{"compound": "IrPtNi₆Si₈", "space_group": "No. 6", "system": "-1.2% biaxial strain in the (001) plane", "method": "GFN1-xTB (tight binding)", "remark": "doubtful: it relaxed to a cell whose proportions differ from the given one's by over 8%", "volume [Å³ per atom]": 14.3}
{"compound": "GeSi₂O₆", "space_group": "No. 21", "system": "-2% biaxial strain in the (100) plane", "method": "PET-OMat-S (machine-learned potential)", "volume [Å³ per atom]": 14.6}
{"compound": "LaYO3", "space_group": "P3m1", "method": "r2SCAN", "volume [Å³ per atom]": 15.0}
{"compound": "rhombohedral LaAlO₃", "method": "PET-MAD-S 1.6 (machine-learned potential)", "volume [Å³ per atom]": 10.8, "experimental value": "volume = 10.85 Å³/atom (diffraction)"}
{"compound": "KNbSe₂", "space_group": "No. 194", "system": "-3% biaxial strain in the (0001) plane", "method": "PET-OMAD-S (machine-learned potential)", "volume [Å³ per atom]": 21.2, "experimental value": "unstrained KNbSe2 (P63/mmc): volume = 22.34 Å³/atom (diffraction)"}
{"compound": "Pb₂FeNbO₆", "space_group": "No. 123", "method": "PBE", "remark": "not the ground state", "volume [Å³ per atom]": 13.0}
{"compound": "SmSbTe", "space_group": "No. 129", "method": "PET-OMat-S (machine-learned potential)", "volume [Å³ per atom]": 29.4}
{"compound": "rock-salt CaSe", "space_group": "Fm-3m", "method": "revPBE+D3(BJ)", "volume [Å³ per atom]": 25.2}
{"compound": "ordered Ba₀.₅Sr₀.₅HfO₃", "space_group": "No. 123", "method": "r2SCAN", "volume [Å³ per atom]": 14.1}
{"compound": "L10 TiGa", "space_group": "P4/mmm", "system": "+0.8% biaxial strain in the (001) plane", "method": "SevenNet-0 (machine-learned potential)", "volume [Å³ per atom]": 15.8}
{"compound": "AuCu₃In₄", "space_group": "No. 10", "method": "PBE", "volume [Å³ per atom]": 20.5}
{"compound": "Nb₃Fe₃Ga₂C₂", "space_group": "No. 115", "method": "MACE-MPA-0 (machine-learned potential)", "volume [Å³ per atom]": 13.3}
{"compound": "K₄BiVCl₁₂", "space_group": "No. 166", "method": "MACE-MPA-0 (machine-learned potential)", "volume [Å³ per atom]": 30.8}
{"compound": "2H-CuAlO₂", "space_group": "No. 194", "system": "+2.4% biaxial strain in the (0001) plane", "method": "PBEsol+D3(BJ)", "volume [Å³ per atom]": 10.1, "experimental value": "unstrained CuAlO2 (P63/mmc): volume = 9.99 Å³/atom (diffraction)"}
{"compound": "CsTlI₃", "space_group": "No. 225", "method": "PBE", "volume [Å³ per atom]": 49.7}
{"compound": "Mo2SSe3", "space_group": "P3m1", "system": "-0.75% biaxial strain in the (0001) plane", "method": "SevenNet-0+D3(BJ) (machine-learned potential)", "volume [Å³ per atom]": 19.2}
{"compound": "Zr₁₀Al₃P₃", "space_group": "No. 189", "method": "SevenNet-0 (machine-learned potential)", "volume [Å³ per atom]": 19.8}
{"compound": "Mg3N2O8", "space_group": "P21/c", "system": "+2% uniaxial strain along [001]", "method": "PET-OMAD-S (machine-learned potential)", "volume [Å³ per atom]": 10.6}
{"compound": "NiSc", "space_group": "Pm-3m", "system": "+3% biaxial strain in the (001) plane", "method": "LDA", "volume [Å³ per atom]": 15.0, "experimental value": "unstrained NiSc (Pm-3m): volume = 15.94 Å³/atom (diffraction)"}
{"compound": "In5GaN6", "space_group": "P3m1", "system": "-1% uniaxial strain along [11-20]", "method": "PET-OMat-S (machine-learned potential)", "volume [Å³ per atom]": 15.3}
{"compound": "LaBiIn2O6", "space_group": "P-3m1", "system": "-0.8% biaxial strain in the (0001) plane", "method": "PET-OMat-S (machine-learned potential)", "volume [Å³ per atom]": 15.8}
{"compound": "Ti2CuAl3", "space_group": "Cm", "system": "-1.5% biaxial strain in the (010) plane", "method": "PBE", "volume [Å³ per atom]": 15.1}
{"compound": "MgMnTe₂", "space_group": "No. 164", "method": "PBEsol", "remark": "not the ground state", "volume [Å³ per atom]": 24.6}
{"compound": "NiAs-type CrSb", "space_group": "P63/mmc", "system": "started as P63/mmc", "method": "MACE-MPA-0 (machine-learned potential)", "volume [Å³ per atom]": 21.2, "experimental value": "volume = 19.88 Å³/atom (diffraction)"}
{"compound": "MoAg", "space_group": "No. 65", "system": "-0.8% biaxial strain in the (100) plane", "method": "PBE", "volume [Å³ per atom]": 16.4}
{"compound": "ordered Hf₀.₂₅Zr₀.₇₅S₂", "space_group": "No. 121", "system": "at 0.5 GPa", "method": "GFN1-xTB (tight binding)", "volume [Å³ per atom]": 20.9}
{"compound": "TiO2", "space_group": "P3121", "system": "-1% biaxial strain in the (0001) plane", "method": "PET-OMAD-S+D3(BJ) (machine-learned potential)", "volume [Å³ per atom]": 16.4, "experimental value": "unstrained TiO2 (P42/mnm): volume = 10.41 Å³/atom (diffraction)"}
{"compound": "PbCd₂S₂Se", "space_group": "No. 156", "method": "PET-MAD-S 1.6 (machine-learned potential)", "volume [Å³ per atom]": 29.6}
{"compound": "WTi2VO8", "space_group": "C222", "method": "PBEsol", "volume [Å³ per atom]": 11.4}
{"compound": "Cd5HgS5Se", "space_group": "P3m1", "system": "at 0.5 GPa", "method": "MACE-MPA-0 (machine-learned potential)", "volume [Å³ per atom]": 26.8}
{"compound": "α-quartz SiO₂", "space_group": "No. 154", "method": "LDA", "volume [Å³ per atom]": 12.2, "experimental value": "volume = 12.58 Å³/atom (diffraction)"}
{"compound": "ZrTaF₆", "space_group": "No. 225", "method": "PET-OMat-S (machine-learned potential)", "volume [Å³ per atom]": 18.5}